DFT results

r2SCAN+D4 run on PtGd [Pnma] finished: a-axis lattice constant = 7.139 Å, length of lattice vector b = 4.483 Å, length of lattice vector c = 5.595 Å; vs experiment: a = 7.164, b = 4.458, c = 5.574 Å (diffraction, on the paper's own axes)
r2SCAN+D3 run on α-magnesium antimonide finished: a-axis lattice constant = 4.536 Å, length of lattice vector c = 7.184 Å; vs experiment: a = 4.573, c = 7.229 Å (D5_2)
revPBE+D3 run on Y5Pb3 [P63/mcm] finished: a-axis lattice constant = 8.954 Å, length of lattice vector c = 6.518 Å
rev-vdW-DF2 run on tetragonal iron telluride finished: a-axis lattice constant = 3.618 Å, length of lattice vector c = 6.479 Å; vs experiment: a = 3.821, c = 6.285 Å (300 K, powder XRD)